Compound, Space group, Theory, Shear modulus of elasticity [GPa], Young's modulus [GPa], experimental value
TbNi4B, "P6/mmm, no. 191", r²SCAN, 84, 218, -
Na7Bi2Nb5O21, "R-3, no. 148", r²SCAN, 40, 103, -
KPtIn, P21/c, r²SCAN+rVV10, 12, 29, -
Hf2TiTa5Au2, "Pmma, no. 51", GGA-PBEsol, 58, 157, -
PbSnTe2, "P4/mmm, no. 123", r²SCAN+rVV10, 29, 73, -
Rb4Fe16GeTe19, "C2, no. 5", r²SCAN, 10, 25, -
Mg2InSbO6, R3, r²SCAN, 88, 224, -
Ag2CdGeTe4, "I-4, no. 82", r²SCAN+rVV10, 14, 37, -
Ba2Au2Ge, "Immm, no. 71", r²SCAN, 14, 39, -
RhPt2, "Cmcm, no. 63", r²SCAN+rVV10, 99, 263, -
copper(I) oxide (Cu2O), "C2/m, no. 12", r²SCAN+U, 10, 29, "Cu2O (Pn-3m): Young's modulus = 30.1 GPa; Cu2O (cuprite, Pn-3m): shear modulus = 10.35 GPa"
CsBa2AgHg2Te2Se2F2, "Cm, no. 8", r²SCAN, 13, 34, -
B2TeF6, "P21, no. 4", r²SCAN+rVV10, 3, 9, -
YAlSi, "I41md, no. 109", r²SCAN, 61, 149, -
tin(IV) selenide (SnSe2), "Pnma, no. 62", r²SCAN+rVV10, 18, 48, -
Al2SbAs, Pmc21, r²SCAN+rVV10, 37, 93, -
Hf3C2Te, "P63/mmc, no. 194", r²SCAN, 120, 292, -
RbLaSe2, "R-3m, no. 166", r²SCAN+rVV10, 21, 54, -
Al4TaN5, "P3m1, no. 156", r²SCAN, 134, 338, -
Zr2Cu3, "I4/mmm, no. 139", r²SCAN, 46, 124, Zr2Cu3 (amorphous): Young's modulus = 74.5 GPa (293 K)
CaY2V2Si3O12, I41/acd, r²SCAN, 77, 199, -
Ba3PtAu2Al9, P4/nmm, r²SCAN, 36, 93, -
Y4AlN3, "P63/mmc, no. 194", r²SCAN, 83, 202, -
Ti4N5, "I4/m, no. 87", GGA-PBEsol, 174, 423, -